Calculated properties

Ni12Pt3Al (space group P4/mmm), neutral Ni vacancy, Ni-rich by r²SCAN -> E$_{form}$ 1.26 eV
As2 O1 Sr4 (space group I4/mmm) by derived from HSE06, and from the study of doping limits (r²SCAN+rVV10, against HSE06's band edges) -> Fermi energy range ΔE$_{F}$ between the two doping limits 2.51 eV
Ag1 Ir1 Te4 (100) surface (space group P2/m) by r²SCAN+rVV10 -> electron work function 5.23 eV
Cs2 K2 O5 Te1 (space group P4$_{2}$/mnm), Cl interstitial by r²SCAN -> volume change on inserting one Cl atom 31.3 Å3, change in total cell magnetisation on addition of one chlorine atom 0.96 μB
Hf3Co8Cu (space group R3m) by r²SCAN -> calculated band gap 0.00 eV
CuPdSe2 (space group C2/m) by r²SCAN -> V/N 20.0 Å^3/atom
Br3 La4 Te2 (space group P$\bar{3}$m1) by r²SCAN+rVV10 -> formation energy per atom -1.81 eV per atom
O4 Ru1 Y1 (space group Pc) by r²SCAN -> largest atomic magnetic moment 1.33 μB, μ$_{0M}$ 0.00 T, E(lowest non-FM order) − E(FM) -129 meV per magnetic atom
B1 Ge3 Nb5 (11$\bar{2}$0) surface (space group P6$_{3}$/mcm) by r²SCAN -> specific surface energy 2.11 J m⁻²
ScGaO3 (space group P63cm) by the study of doping limits (r²SCAN, against HSE06's band edges) -> n-type Fermi-level limit below E$_{C}$ 0.21 eV, E$_{pin}$(p-type) − E$_{VBM}$ 1.31 eV
orthorhombic silicon diarsenide by HSE -> calculated band gap 1.54 eV
tetragonal barium tungstate by r²SCAN (remark: without LO-TO splitting) -> highest phonon wavenumber at q = 0 (without LO–TO splitting) 938 cm^-1 [measured: highest zone-centre phonon 925 cm⁻¹ (spontaneous Raman)]